DFT results

We ran HSEsol on AsGa2N [P3m1, no. 156] (on the lattice of Ga2NP) and found that its theoretical E_gap is 0.00 eV.
When La3Pb [Pm-3m] is calculated with r2SCAN+D3(BJ), the formation energy per atom is -0.49 eV atom⁻¹.
When MgGeN2 (magnesium germanium nitride) [P3m1, no. 156] is calculated with DFT (r2SCAN) (remark: doubtful), the hole conductivity effective mass (directional harmonic mean) is 0.540 m0.
When BrKO3 [R3m, no. 160] (-2% biaxial strain in the (0001) plane) is calculated with DFT (PBE), the theoretical E_gap is 3.86 eV.
When BIn3N4 [P3m1, no. 156] is calculated with LAK, the conduction-band effective mass is 0.08 m0.
We ran DFT (PBE) on NbSi6TaTi [P2, no. 3] and found that its formation energy per atom is -0.55 eV atom⁻¹.
When PbZn2S2Se [P3m1] is calculated with WC, the hole conductivity effective mass (directional harmonic mean) is 1.812 m0.
Experimentally, MgSiN2 (Pna21) has a smallest direct gap of 6.35 eV (film, optical transmittance). When MgSiN2 (magnesium silicon nitride) [P3m1, no. 156] is calculated with hybrid DFT (HSE06), the theoretical smallest valence-to-conduction band gap at the same k-point is 2.881 eV.
When Bi2GeTe4 [R-3m, no. 166] (at 4.5 GPa) is calculated with rev-vdW-DF2, the hole conductivity effective mass (directional harmonic mean) is 0.032 m0.
We ran AM05 on LaO6SbTi2 [Cm, no. 8] (at 16 GPa) and found that its electronic density of states near the Fermi level (within about 0.2 eV) is 0.172 states/eV per atom.
We ran DFT (LDA) on Fe2MnNi8Pd [Pmmm, no. 47] and found that its formation energy per atom is -0.03 eV atom⁻¹.
When FeS2Se2Ti2 [C2/m, no. 12] is calculated with RPBE, the electronic density of states near the Fermi level (within about 0.2 eV) is 0.558 states/eV per atom.
When PbSi [P63/mmc, no. 194] is calculated with optB86b-vdW, the atomic volume is 25.1 Å^3/atom.
We ran optB88-vdW on BaSrTi2O6 (BST 50/50) [R3m, no. 160] (-0.8% biaxial strain in the (0001) plane) (remark: doubtful) and found that its hole conductivity effective mass (directional harmonic mean) is 1.621 m0.
When GeSb2Te4 (GST-124) [I-4m2, no. 119] (at 0.5 GPa) is calculated with DFT (PBE), the atomic volume is 31.8 Å^3/atom.
We ran MACE-MPA-0 (machine-learned potential) on La2O4Pt [I4/mmm, no. 139] and found that its atomic volume is 15.5 Å^3/atom.